DFT results

Calculations on the Fe-Cu compound FeCu$_{2}$ (No. 69) with r2SCAN (remark: not the ground state) yield a total magnetic moment per atom of 0.00 μB per atom.

Calculations on the Fe-Co-Mn compound FeCo$_{4}$Mn (No. 191) with PET-OMat-S (machine-learned potential) (remark: doubtful: the cell is unstable against strain in DFT) yield a single-crystal elastic constant C44 of 38.46 GPa, a Poisson's ratio ν$_{H}$ in the Hill approximation of 0.266, a longitudinal sound speed in the polycrystalline material of 4.871 km/s, a transverse acoustic velocity v$_{T}$ in polycrystalline form of 2.750 km/s and an elastic-constant Debye temperature T$_{D}$ of 407.5 K.

With r2SCAN, we obtain for Cs$_{5}$AuO$_{2}$Te (No. 123) (+1.5% axial strain in the [001] direction) (remark: doubtful) a conduction-band effective mass of 1.06 m_e.

With PBEsol, we obtain for Mo$_{3}$Te$_{4}$ (molybdenum telluride) (No. 148) a single-crystal elastic constant C44 of 32.61 GPa, a Poisson's ratio ν$_{H}$ in the Hill approximation of 0.326, a longitudinal sound speed in the polycrystalline material of 2.926 km/s, a transverse acoustic velocity v$_{T}$ in polycrystalline form of 1.487 km/s and an elastic-constant Debye temperature T$_{D}$ of 170.4 K.

Calculations on Zn$_{4}$Se$_{3}$ (zinc selenide) (No. 166) with rev-vdW-DF2 yield a ΔH$_{f}$ of -0.25 eV/atom.

With r2SCAN, we obtain for Ag$_{2}$CdSiS$_{2}$Se$_{2}$ (No. 5) (+1.6% equibiaxial strain in (001)) an orientationally averaged effective hole mass (harmonic average) of 1.048 m_e, a median photon energy hν for optical transitions of 5.439 eV, a strain-induced change in total energy of 2.154 meV/atom and a direction-averaged in-plane stress σ$_{ip}$ (positive for tension) of 0.947 GPa.

With PBEsol, we obtain for La$_{2}$Mn$_{2}$Al$_{2}$C (lanthanum manganese aluminum carbide) (No. 12) (AFM, alternating (010) planes) a DOS near E$_{F}$ (about ±0.4 eV) of 0.956 states/eV per atom, a largest atomic spin magnetic moment of 1.664 μB and an energy relative to the FM-initialized state of 23.60 meV per Mn atom.

Calculations on PuSe (plutonium selenide) (No. 221) with r2SCAN yield a volume of 23.2 A^3/atom. Measurements on PuSe (Fm-3m) find a volume of 24.05 Å³/atom (diffraction).

With HSE06, we obtain for TaB (Pnma) an elastic-constant Debye temperature T$_{D}$ of 598.1 K.

With PBE0, we obtain for ScInGaAlAs$_{4}$ (No. 6) (under an applied pressure of 2 GPa) a computed minimum direct band gap of 2.161 eV.

With rev-vdW-DF2+U, we obtain for CrBrI$_{2}$ (No. 63) (remark: not the ground state) a total magnetic moment per atom of 0.75 μB per atom.

Calculations on Li4CrFe3O8 (P2/m) with r2SCAN yield a volume of 9.0 A^3/atom.

With N12, we obtain for the Ti-Co-Ir-Pt compound TiCoIrPt (No. 93) a total magnetic moment per atom of 0.36 μB per atom.

With PBEsol, we obtain for the Co-Pt-In compound CoPt$_{2}$In$_{3}$ (No. 164) a theoretical density of 13.09 g/cm³, a ⟨d$_{NN}$⟩ of 2.737 Å, a unit cell dimension a of 4.545 Å, a cell length c of 5.625 Å and a ⟨d⟩ from the Pt site to its 14 NNs of 2.997 Å.

Calculations on B2 RhIn (+0.5% axial strain in the [111] direction) with SevenNet-l3i5 (machine-learned potential) yield a strain-induced change in total energy of 0.165 meV/atom and a uniaxial stress σ (positive in tension) of 0.613 GPa.

Calculations on Heusler MnCo$_{2}$Si (-2.4% equibiaxial strain in (001)) with LDA yield a DOS near E$_{F}$ (about ±0.2 eV) of 0.545 states/eV per atom, a ⟨v$_{F}$⟩ of 3.344 10⁵ m/s, a spin polarisation in the vicinity of the Fermi level of 10.61 %, a largest atomic spin magnetic moment of 2.802 μB, a strain-induced change in total energy of 12.78 meV/atom and a direction-averaged in-plane stress σ$_{ip}$ (positive for tension) of -6.712 GPa. In the lab, unstrained MnCo2Si (L21, Fm-3m) shows an ordered moment of 3.6 μB (for Mn).

Calculations on the Mn-Co-Al compound Mn$_{2}$CoAl (No. 216) with N12 (remark: doubtful) yield a volume of 11.1 A^3/atom.

With vdW-DF-cx, we obtain for NbRu2In (Fm-3m) a DOS near E$_{F}$ (about ±0.2 eV) of 0.112 states/eV per atom, a Hill-averaged shear modulus G$_{H}$ of 105.5 GPa, a VRH Young's modulus of 274.5 GPa, a single-crystal elastic constant C11 of 357.9 GPa, a single-crystal elastic constant C12 of 165.3 GPa and a single-crystal elastic constant C44 of 112.2 GPa.

Calculations on RuPd$_{4}$PtSi$_{3}$ (ruthenium palladium platinum silicide) (No. 38) with r2SCAN yield a B$_{0}$ of 193 GPa.

Calculations on SnSeS (No. 127) with mBEEF yield a volume of 24.4 A^3/atom.

With HSE06, we obtain for AlBiSe (aluminum bismuth selenide) (No. 62) a lowest photon energy hν with α ≥ 10 μm⁻¹ of 2.430 eV, a reflectance at 589 nm of 33.02 %, a n(193 nm) of 1.410 and an optical constant k at λ = 193 nm of 2.108.

With MACE-MPA-0 (machine-learned potential), we obtain for PbGeTe$_{6}$ (No. 123) (remark: without LO-TO splitting) a maximum zone-center phonon frequency (no LO-TO splitting) of 115 cm^-1.

With LDA, we obtain for SrCaHf$_{2}$O$_{6}$ (strontium calcium hafnium oxide) (No. 123) (remark: doubtful: it includes the strain energy of another functional's geometry) a ΔH$_{f}$ of -3.78 eV/atom.

Calculations on the Au-Ag-In-Sn compound AuAg$_{2}$InSn$_{4}$ (No. 164) with PBEsol yield a ΔH$_{f}$ of -0.03 eV/atom.

With LDA, we obtain for Cs$_{4}$CrSe$_{4}$ (cesium chromium selenide) (No. 121) a total magnetic moment per atom of 0.22 μB per atom.

With optPBE-vdW, we obtain for Ti$_{5}$Se$_{3}$S (No. 8) a computed E$_{gap}$ of 0.00 eV.

With MS-PBEl, we obtain for the Mg-La-Au-Ag compound Mg$_{4}$La$_{2}$AuAg (No. 6) a DOS near E$_{F}$ (about ±0.4 eV) of 0.629 states/eV per atom.

Calculations on the V-Mo-Ru compound V$_{4}$Mo$_{3}$Ru$_{2}$ (No. 164) (under an applied pressure of 2 GPa) with r2SCAN yield a DOS near E$_{F}$ (about ±0.2 eV) of 0.663 states/eV per atom.

With r2SCAN+D3(BJ), we obtain for C$_{10}$H$_{7}$F$_{2}$N$_{3}$O (No. 2) a computed E$_{gap}$ of 3.49 eV.

Calculations on SiSeS (No. 57) (Pbcm chemical order, 67% hetero-pairs) with HSE06+D3 yield a computed E$_{gap}$ of 3.44 eV.

Calculations on AsTe (Fm-3m) (-1% uniaxial strain along [001]) with r2SCAN+D3(BJ) yield a DOS near E$_{F}$ (about ±0.2 eV) of 0.464 states/eV per atom, a ⟨v$_{F}$⟩ of 16.09 10⁵ m/s, a strain-induced change in total energy of 1.156 meV/atom and a uniaxial stress σ (positive in tension) of -1.513 GPa.

With MACE-MPA-0 (machine-learned potential), we obtain for Hf$_{3}$Zr$_{5}$C$_{4}$S$_{2}$O$_{2}$ (No. 6) a volume of 13.9 A^3/atom.